DFT results

compound & space group & expt. & method & calculated VBM–CBM gap [eV] \\
\hline
Ba4AgHgGeAs & P4/mmm & - & r2SCAN+rVV10 & 0.0 \\
CsLiZn2Te3 & P42/mmc & - & DD-r2SCANH with spin-orbit coupling & 2.0 \\
ordered K$_{1.5}$Na$_{0.5}$MgSiO$_4$ & No. 29 & - & HSE06 & 5.9 \\
LiTiWCo$_2$As$_3$ & No. 156 & - & HSE06 & 0.8 \\
AgI (silver iodide) & No. 216 & band gap 2.8 eV (zincblende) & DD-r2SCANH with spin-orbit coupling & 2.9 \\
Ag$_7$HgZrNb$_7$O$_{24}$ & No. 146 & - & r2SCANh & 3.1 \\
ZrW2O8 & P-3m1 & ZrW2O8 (P213): band gap 4.0 eV & r2SCAN & 4.0 \\
Au$_3$NbTe$_3$Se & No. 160 & - & r2SCAN+rVV10 & 0.0 \\
Hf$_2$CS$_2$ & No. 164 & - & HSE06 & 0.0 \\
Y$_2$W$_3$O$_{12}$ (yttrium tungstate) & No. 167 & - & r2SCAN & 5.1 \\
Li6Zn2Ta5Sb5O30 & P1 & - & G0W0 with spin-orbit coupling & 5.4 \\
Tl$_2$InTaSe$_4$ & No. 121 & - & HSE06 & 2.3 \\